Computed values

[optB86b-vdW] Cr2(SO4)3 in R-3, No. 148: volume per atom = 12.3 A^3/atom; vs experiment: volume = 12.30 Å³/atom (diffraction)
[r2SCAN meta-GGA] KInSe2 in C2/c: volume per atom = 32.2 A^3/atom; vs experiment: volume = 31.17 Å³/atom (diffraction)
[LAK] orthorhombic PdS2: volume per atom = 21.3 A^3/atom; vs experiment: volume = 18.99 Å³/atom (diffraction)
[DFT (PBEsol)] orthorhombic Fe7C3 in Pnma, No. 62: volume per atom = 8.7 A^3/atom; vs experiment: volume = 9.31 Å³/atom (diffraction)
[HSEsol] σ-Ta2Al in P42/mnm: volume per atom = 16.7 A^3/atom
[r2SCANh] KGaSnSe4 in I222: volume per atom = 31.8 A^3/atom
[DFT (PBEsol)] MgTe2O5 in Pbcn, No. 60: volume per atom = 14.4 A^3/atom; vs experiment: volume = 14.44 Å³/atom (295 K, diffraction)
[r2SCANh] CeAl2 in Fd-3m: volume per atom = 21.8 A^3/atom; vs experiment: volume = 21.74 Å³/atom (diffraction)
[HSE06+D3] L12 CrPt3 in Pm-3m: volume per atom = 14.3 A^3/atom; vs experiment: volume = 14.52 Å³/atom (diffraction)
[r2SCAN-L] cubic Cs2AgSbCl6: volume per atom = 30.7 A^3/atom; vs experiment: volume = 30.32 Å³/atom (213 K, diffraction)
[r2SCAN meta-GGA] ScRh3 in Pm-3m: volume per atom = 14.8 A^3/atom; vs experiment: volume = 14.93 Å³/atom (diffraction)
[r2SCAN+D4] B2 CsI: volume per atom = 48.1 A^3/atom; vs experiment: volume = 47.62 Å³/atom (diffraction)
[PBE+D3] tetragonal Pt2Si: volume per atom = 15.3 A^3/atom; vs experiment: volume = 15.49 Å³/atom (diffraction)
[BEEF-vdW] MnBr2 in P-3m1: volume per atom = 29.6 A^3/atom
[MS2] zircon-type ScPO4: volume per atom = 10.5 A^3/atom; vs experiment: volume = 10.43 Å³/atom (diffraction)
[LAK] α-CuSCN: volume per atom = 16.9 A^3/atom; vs experiment: volume = 16.53 Å³/atom (diffraction)